compound & symmetry & system & expt. & method & remark & result \\
\hline
Cu$_6$IrPt & P4/mmm, No. 123 & - & - & r2SCAN & - & density ρ 12.90 g/cm³; average distance from each atom to its closest neighbor 2.588 Å; lattice parameter a 3.673 Å; c 7.333 Å; average distance from the Pt site to its 12 nearest neighbors 2.602 Å \\
Al$_3$As$_8$Ga$_4$In & R3m, No. 160 & - & - & r²SCANh+SOC & - & calculated minimum direct band gap 1.202 eV \\
TaWCo4 & Cmmm & - & - & PBEsol & - & N(E) within ~0.2 eV of E$_F$ 1.586 states/eV per atom; spin polarization P close to the Fermi level -63.92 %; maximum site-projected spin moment 0.741 μ_B \\
CoPt4 & I4/mmm & - & - & r2SCAN & - & cell volume per atom 15 Å3/atom \\
IrPSb & P2$_1$/c, No. 14 & +3% (001) biaxial strain & - & HSE06 & - & calculated band-gap energy 1.3 eV \\
CCoMgNi$_2$ & P4/mmm, No. 123 & - & - & r2SCAN & doubtful: the cells may be in different spin or electronic states, so their differences needn't come from the stated change & cell volume per atom 11 Å3/atom \\
CuGe$_2$LaZn & I$\bar{4}$m2, No. 119 & - & - & SevenNet-l3i5 (machine-learned potential) & - & lowest ω$_{opt}$(Γ) (< 0 if imaginary) -38.35 cm^-1 \\
Sb2S2Te & R-3m & -0.75% biaxial strain in the (0001) plane & - & r²SCAN+D3(BJ) & - & out-of-plane strain normal to (0001) 0.788 % \\
Na$_2$Rb$_2$S$_3$SeZr & P1, No. 1 & lattice parameters set to Cs$_2$Na$_2$ZrS$_3$Se values & - & r2SCAN & - & low-frequency dielectric constant 7 \\
zirconium monotelluride & P$\bar{6}$m2, No. 187 & - & a = 3.76, c = 3.86 Å (powder) & r2SCAN & - & lattice parameter a 3.807 Å; c 3.869 Å; density ρ 7.485 g/cm³; average distance from each atom to its closest neighbor 2.928 Å; minimum pair distance r$_{min}$ around Zr sites 2.928 Å \\
Se$_6$Sn$_2$Ti & C2/m, No. 12 & - & - & rVV10 & - & lowest ω$_{opt}$(Γ) (< 0 if imaginary) -93.02 cm^-1 \\
BeCd$_3$SeTe$_3$ & R3m, No. 160 & - & - & r2SCAN & - & low-frequency dielectric constant 10 \\
Au$_5$Pd & Cmmm, No. 65 & lattice parameters set to NiAu$_5$ values & - & HISS & - & calculated band-gap energy 0.0 eV \\
Ti3ReNi2 & P4/mmm & +3% uniaxial strain along [100] & - & MS-B86bl & - & cell volume per atom 14 Å3/atom \\
MgZn3S3Te & P3m1 & - & - & PET-OMAD-S+D3(BJ) (machine-learned potential) & - & formation energy from the elements -0.8 eV/atom \\
Zr3S4Te2 & P-3m1 & - & - & r²SCAN+rVV10 & - & cell volume per atom 25 Å3/atom \\
wurtzite zinc selenide & - & uniaxially strained by +2% along [1$\bar{1}$00] & - & PBEsol & - & strain energy 1.811 meV/atom; applied uniaxial stress (σ > 0 for tension) 1.550 GPa \\
VCuAl & I4mm & on the lattice of TaCuAl & - & PBEsol & doubtful & intraband plasma frequency ω$_p$ (E ∥ c) 2.010 eV \\
PtS$_2$Se$_2$Sn & P$\bar{3}$m1, No. 164 & +2% (0001) biaxial strain & - & rev-vdW-DF2 & doubtful: it relaxed to a cell whose proportions differ from the given one's by over 8% & lowest ω$_{opt}$(Γ) (< 0 if imaginary) 33.43 cm^-1 \\
GaPdSc & Cmcm, No. 63 & - & - & SCAN & doubtful: it includes the strain energy of another functional's geometry & formation energy from the elements -0.9 eV/atom \\
BGa$_2$N$_5$Y$_2$ & Imm2, No. 44 & - & - & r2SCAN & - & cell volume per atom 13 Å3/atom \\
AuCl$_3$K$_4$ & Pm$\bar{3}$m, No. 221 & - & - & AM05 & - & cell volume per atom 34 Å3/atom \\
Ba$_3$O$_7$Sr$_4$ & Immm, No. 71 & - & - & r²SCAN+D4 & - & formation energy from the elements -2.9 eV/atom \\
Ta2AgAl5 & P4/mmm & - & - & r²SCAN+rVV10+SOC & doubtful: it includes the strain energy of another functional's geometry & formation energy from the elements -0.1 eV/atom \\